Calculated properties

Within r2SCAN+D4+SOC, α-arsenic tritelluride (+1% biaxial strain in the (001) plane) is found to have an atomic volume of 29.9 A^3/atom. When unstrained As2Te3 (C2/m) is measured, the volume is 28.25 Å³/atom (diffraction).

CaGa2S2Se2 in Cccm was studied in SevenNet-l3i5 (machine-learned potential), where its E_f equals -1.05 eV per atom.